## BiPb2I in R-3m
PET-OMAD-S (machine-learned potential) results
G_H: 11.50 GPa
E_VRH: 30.61 GPa
C11: 48.69 GPa
C12: 20.21 GPa
C13: 25.60 GPa
C33: 33.46 GPa

## LiNaKSb in R3m
DFT (PBEsol) results
G_H: 9.93 GPa
E_VRH: 24.11 GPa
C11: 43.73 GPa
C12: 8.69 GPa
C13: 3.31 GPa

## BaLa2Zn3 in P4/mmm
PET-MAD-S 1.6 (machine-learned potential) results
G_H: 15.42 GPa
E_VRH: 40.57 GPa
C11: 51.06 GPa
C12: 27.96 GPa
C13: 29.79 GPa
C33: 53.21 GPa

## c-boron nitride
PET-OMAD-S (machine-learned potential) results
G_H: 336.7 GPa
E_VRH: 771.8 GPa
C11: 707.3 GPa
C12: 191.8 GPa
C44: 402.5 GPa
Poisson's ratio ν_H in the Hill approximation: 0.146
measured: shear modulus 399 GPa (zincblende, single crystal, Brillouin scattering), Young's modulus 900 GPa (cubic, polycrystal, sintered), C11 820 GPa (cubic, 298 K), C12 190 GPa (cubic (c-BN)), C44 480 GPa, Poisson's ratio 0.12 (single crystal, dense-aggregate value from single-crystal elastic constants)

## ordered BaSrTiSe2.5S1.5 in P1
DFT (PBEsol) results
G_H: 13.92 GPa
E_VRH: 36.34 GPa
Γ-point frequency of the computational cell's topmost phonon branch: 457.3 cm-1
mixing enthalpy with respect to P21/m BaSrTiS4 and P21/m BaSrTiSe4: 0.478 meV/atom
Poisson's ratio ν_H in the Hill approximation: 0.305
longitudinal acoustic velocity (polycrystalline average): 3.360 km/s

## VTi2W3 in P4/mmm
MACE-MPA-0 (machine-learned potential) results
G_H: 43.97 GPa
E_VRH: 122.0 GPa
C11: 260.4 GPa
C12: 150.8 GPa
C13: 142.3 GPa
C33: 232.1 GPa

## TaCr2Mn in F-43m
MACE-MPA-0 (machine-learned potential) results
G_H: 90.29 GPa
E_VRH: 236.9 GPa
C11: 371.8 GPa
C12: 129.3 GPa
C44: 74.03 GPa
Poisson's ratio ν_H in the Hill approximation: 0.312

## PdV2 in Fmmm
PET-OMat-S (machine-learned potential) results
G_H: 54.96 GPa
E_VRH: 149.8 GPa
total-energy difference E − E_P4/nmm: 22.70 meV/atom
Poisson's ratio ν_H in the Hill approximation: 0.363
longitudinal acoustic velocity (polycrystalline average): 5.576 km/s
polycrystalline shear wave velocity: 2.584 km/s

## chalcopyrite BeSiN2 in I-42d
DFT (r2SCAN) results
G_H: 187.3 GPa
E_VRH: 444.6 GPa
C11: 386.5 GPa
C12: 147.6 GPa
C13: 159.8 GPa

## SnCdCu2Se3Te in Cm
PET-OMAD-S+D3(BJ) (machine-learned potential) results
G_H: 18.63 GPa
E_VRH: 50.87 GPa
Poisson's ratio ν_H in the Hill approximation: 0.365
longitudinal acoustic velocity (polycrystalline average): 3.780 km/s
polycrystalline shear wave velocity: 1.740 km/s
Debye temperature from elastic constants: 201.3 K

## Si3C in P31m
DFT (r2SCAN) results
G_H: 104.3 GPa
E_VRH: 250.8 GPa
Γ-point frequency of the computational cell's topmost phonon branch: 819.3 cm-1
mixing enthalpy (reference states: Si and C, both in space group P63/mmc): 50.16 meV/atom
Poisson's ratio ν_H in the Hill approximation: 0.202
theoretical Vickers hardness (H_v, empirical model): 15.75 GPa

## AuRb3CsBr3 in Amm2
PET-OMat-S (machine-learned potential) results
G_H: 5.50 GPa
E_VRH: 14.08 GPa
Γ-point frequency of the computational cell's topmost phonon branch: 81.71 cm-1
mixing enthalpy with respect to Cmmm Cs4AuBr3 and Cmmm Rb4AuBr3: 2.957 meV/atom
Poisson's ratio ν_H in the Hill approximation: 0.279
longitudinal acoustic velocity (polycrystalline average): 2.182 km/s

## Pt5Co in P-62m
SevenNet-0 (machine-learned potential) results
G_H: 41.93 GPa
E_VRH: 118.6 GPa
C11: 287.8 GPa
C12: 210.3 GPa
C13: 188.7 GPa
C33: 326.9 GPa

## ZnIrSr2C in P4/mmm
MACE-MPA-0 (machine-learned potential) results
G_H: 25.83 GPa
E_VRH: 67.08 GPa
C11: 90.61 GPa
C12: 14.72 GPa
C13: 20.71 GPa
C33: 263.5 GPa

## GaAu2Sr in R-3m
PET-OMAD-S (machine-learned potential) results
G_H: 20.21 GPa
E_VRH: 54.46 GPa
Poisson's ratio ν_H in the Hill approximation: 0.347
longitudinal acoustic velocity (polycrystalline average): 2.950 km/s
polycrystalline shear wave velocity: 1.426 km/s
Debye temperature from elastic constants: 167.7 K

## digallium trisulfide (Ga2S3) in Imm2
DFT (r2SCAN) results
G_H: 26.14 GPa
E_VRH: 63.52 GPa
Poisson's ratio ν_H in the Hill approximation: 0.215
longitudinal acoustic velocity (polycrystalline average): 4.486 km/s
polycrystalline shear wave velocity: 2.702 km/s